Simulation summary

1. SrTc2N4 (strontium technetium nitride) in Cmm2, no. 35: DFT (r2SCAN) volume 12.6 Å³ per atom
2. Ba2Mn3P2O2 in I4/mmm, no. 139: r2SCAN+rVV10 volume 18.4 Å³ per atom
3. β-LiPb: DFT-PBE volume 22.8 Å³ per atom [measured: volume 21.84 Å³/atom (diffraction)]
4. CuOsF6 (copper osmium fluoride) in P-1, no. 2: hybrid DFT (HSE06) volume 13.8 Å³ per atom